First-principles data

- B-Ta₂O₅ (C2/c), Ir_Ta, with 25% iridium: HSE06 calculated largest energy gap near the Fermi level 1.446 eV, calculated energy gap between occupied and unoccupied states 1.122 eV, total spin magnetic moment of the cell 2 μ_B, largest atomic spin magnetic moment 0.952 μ_B; vs lab value: undoped Ta2O5 (phase not stated): band gap 4.2 eV (300 K)
- Sc₂S₂BrI, v_Sc× (next to 2 I and 4 S) in a sheet, 36 atoms/cell: HSE06 calculated largest energy gap near the Fermi level 1.865 eV, calculated energy gap between occupied and unoccupied states 0.000 eV, total spin magnetic moment of the cell 1 μ_B, largest atomic spin magnetic moment 0.214 μ_B
- trigonal ZrHf₄S₉Se (P3m1), Sᵢ×, 45 atoms/cell: r2SCAN+D3(BJ) calculated largest energy gap near the Fermi level 0.748 eV, calculated energy gap between occupied and unoccupied states 0.748 eV
- Cu2SiS3 (Cmc21), Sn substituting for Cu, 1 in 12: r2SCAN+rVV10 calculated largest energy gap near the Fermi level 0.432 eV, calculated energy gap between occupied and unoccupied states 0.432 eV; vs lab value: undoped Cu2SiS3 (phase not stated): band gap 2.56 eV
- CuGeO₃, Li_Cu in a sheet, 1-in-6 replacement: HSE06 (remark: doubtful) calculated largest energy gap near the Fermi level 1.771 eV
- rocksalt PbTe: HSE03 calculated largest energy gap near the Fermi level 1.039 eV, calculated energy gap between occupied and unoccupied states 1.039 eV; vs lab value: band gap 0.3 eV (approximate)
- wurtzite-stannite ZnCu₂SiSe₄, Sb_Zn, 1-in-4 replacement: HSE06 calculated largest energy gap near the Fermi level 0.820 eV, calculated energy gap between occupied and unoccupied states 0.820 eV, total spin magnetic moment of the cell 1 μ_B, largest atomic spin magnetic moment 0.353 μ_B; vs lab value: undoped ZnCu2SiSe4 (wurtz-stannite, Pmn21): band gap 2.15 eV (indirect, E perpendicular to c, extrapolated to 0 K)
- scheelite-type LuVO4 (I41/a), Pb substituting for V, 1 in 4: mBEEF calculated largest energy gap near the Fermi level 2.662 eV, calculated energy gap between occupied and unoccupied states 0.000 eV; vs lab value: undoped LuVO4 (I41/amd): band gap 3.76 eV (optical absorption)
- cubic cesium sodium aluminum fluoride (Cs₂NaAlF₆) (Fm-3m), H_F, 1-in-24 replacement: PBE0-1/3 calculated largest energy gap near the Fermi level 8.355 eV, calculated energy gap between occupied and unoccupied states 8.355 eV
- orthorhombic indium gallium arsenide (InGa₂As₃) (C222₁), Si_Ga (site 1 of 2), 1-in-8 replacement: HSE06 calculated largest energy gap near the Fermi level 0.654 eV, calculated energy gap between occupied and unoccupied states 0.000 eV
- trigonal sodium strontium lanthanum bromide (NaSrLaBr₆) (P3): PBEsol+D3 calculated largest energy gap near the Fermi level 3.103 eV, calculated energy gap between occupied and unoccupied states 3.103 eV
- wolframite-type ScTaO4 (P2/c), Ge substituting for O (next to 2 Sc and 1 Ta), 1 in 16: HSE06 calculated largest energy gap near the Fermi level 2.039 eV, calculated energy gap between occupied and unoccupied states 1.293 eV
- Y2ScAlN4 (I-4), O substituting for N, 6.25% O: DD-r2SCANH (remark: doubtful: the moment doesn't fit the electron count, so bands are partly filled on this k-mesh) calculated largest energy gap near the Fermi level 3.100 eV, calculated energy gap between occupied and unoccupied states 0.000 eV, total spin magnetic moment of the cell 0.750 μ_B, largest atomic spin magnetic moment 0.035 μ_B
- monoclinic AuNaS₂O₈ (P2₁/c): WC (remark: doubtful) calculated largest energy gap near the Fermi level 3.096 eV
- orthorhombic barium cadmium antimonide (Ba₂CdSb₂) (Cmc2₁): PBEsol calculated largest energy gap near the Fermi level 0.503 eV, calculated energy gap between occupied and unoccupied states 0.503 eV
- ilmenite-type ZnGeO₃ (R-3), Co_Ge, 1-in-8 replacement: optB86b-vdW+U calculated largest energy gap near the Fermi level 1.036 eV, calculated energy gap between occupied and unoccupied states 0.749 eV